* B2 AuZn in Pm-3m, at 15 GPa: PBEsol volume 14.0 Å3/atom; vs lab value: AuZn (Pm-3m) at ambient pressure: volume 16.23 Å³/atom (diffraction)
* Zr2TiVSi4 in Pmm2, at 12 GPa: r2SCAN volume 15.0 Å3/atom